| Crystal | Space group | Case | Functional | Remark | Result | measured |
|---|---|---|---|---|---|---|
| Na2KP | No. 59 | - | LAK | - | average volume per atom 27.3 Å³ per atom | - |
| Ga2In4Ba2S11 | No. 1 | - | r2SCAN+rVV10 | - | formation enthalpy -1.16 eV per atom | - |
| ZrBH | No. 63 | - | DFT-PBE | - | formation enthalpy -0.75 eV per atom | - |
| FrKAu2Cl6 | P21/m | - | HSEsol | - | computed minimum vertical gap between the valence and conduction bands 2.10 eV; computed band gap in the presence of spin-orbit coupling 1.89 eV; mass density 4.74 g cm⁻³; energy relative to the most stable decomposition products 10 meV/atom | - |
| double perovskite WFeCa2O6 | - | - | DFT-r2SCAN | - | mass density 5.94 g cm⁻³; energy relative to the most stable decomposition products 22 meV/atom; cohesive energy 6.05 eV per atom; N(E_F) 0.10 per eV per atom | - |
| Fe2CsO4 | No. 5 | - | r2SCAN+U | - | largest local moment 3.41 Bohr magnetons; net magnetization 0.00 T; magnetic energy difference ΔE = E_other − E_FM (lowest-energy other order) -178 meV per magnetic atom | - |
| ScLuCl3 | No. 12 | - | HSEsol | - | computed bandgap 1.25 eV | - |
| delafossite LuAgO2 | No. 166 | - | DFT-HSE06 | - | computed bandgap 3.51 eV | - |
| GaI3 | No. 23 | - | r2SCAN+D4 | - | average volume per atom 42.1 Å³ per atom | GaI3 (P21/c): volume = 41.08 Å³/atom (diffraction) |
| VAl2BeO6 | No. 33 | - | r2SCAN+U | - | shear modulus G 144 GPa; modulus of elasticity in tension 359 GPa | - |
| Ba3FeO4 | P63/m | - | DFT-HSE06 | - | formation enthalpy -2.37 eV per atom | - |
| CoSrCl4 | No. 88 | - | r2SCAN+U | - | computed minimum vertical gap between the valence and conduction bands 3.73 eV | - |
| CaSO4 | No. 141 | - | an optimally tuned hybrid (PBE-based) | - | computed E_g,dir − E_g,fund (OT hybrid functional) 0.00 eV; SR exact-exchange weight from optimal tuning 41.3 %; position variance ⟨r²⟩ − ⟨r⟩² of the tuning Wannier function 3.00 Å² | - |
| Rh2HfB2 | No. 9 | - | DFT-r2SCAN | - | formation enthalpy -0.81 eV per atom | - |
| Cs3As2Cl9 | No. 164 | - | DFT-HSE06 | - | computed minimum vertical gap between the valence and conduction bands 3.20 eV | - |
| Ag2Re4O13 | P2/m | - | DFT-PBEsol | - | mass density 7.70 g cm⁻³; N(E_F) 0.30 per eV per atom | - |
| Cu2LaNaP2 | No. 194 | - | DFT-r2SCAN | - | average volume per atom 19.1 Å³ per atom | - |
| Cs3NiO6 | No. 2 | - | r2SCAN+U | the magnetic order is undecided | largest local moment 0.77 Bohr magnetons; net magnetization 0.15 T; magnetic energy difference ΔE = E_other − E_FM (lowest-energy other order) 0.0 meV per magnetic atom | - |
| ReOCl2 | No. 12 | - | r2SCAN+rVV10 | - | average volume per atom 18.6 Å³ per atom | - |
| Li2BeOF2 | R3m | gap: G0W0 | the Bethe-Salpeter equation (on r2SCAN's bands) | - | lowest singlet exciton binding energy from the Bethe–Salpeter equation 1.392 eV; energy of the first bright exciton relative to the lowest singlet exciton 0.000 meV; energy difference ΔE between the first non-dark singlet state and the lowest singlet state 0.000 meV; total oscillator strength of the lowest bright exciton 4.91 per nm³; oscillator strength f of the lowest-energy bright exciton, maximized over light polarization 7.4 per nm³; E(S_1) − E(T_1) 313.8 meV | - |
| Cs2FeO(PO4) | Cc | transition: Néel | r2SCAN linear response, mean field | - | mean-field T_N from linear-response exchange constants 1071 K | - |
| LuMg2Rh | Cmcm | - | DFT-r2SCAN | - | mass density 6.58 g cm⁻³; energy relative to the most stable decomposition products 45 meV/atom; cohesive energy 3.76 eV per atom; N(E_F) 0.53 per eV per atom | - |
| NbLuO4 | No. 13 | - | r2SCANh | - | average volume per atom 11.7 Å³ per atom | - |
| Mg2AlO2(BO3) | P2/m | - | DFT-r2SCAN | - | formation enthalpy -3.02 eV per atom | - |